Cu2O (dicopper oxide) (Pn-3m, #224); DFT-PBEsol; volume 12.6 Å³/atom [observed: volume 12.96 Å³/atom (diffraction)]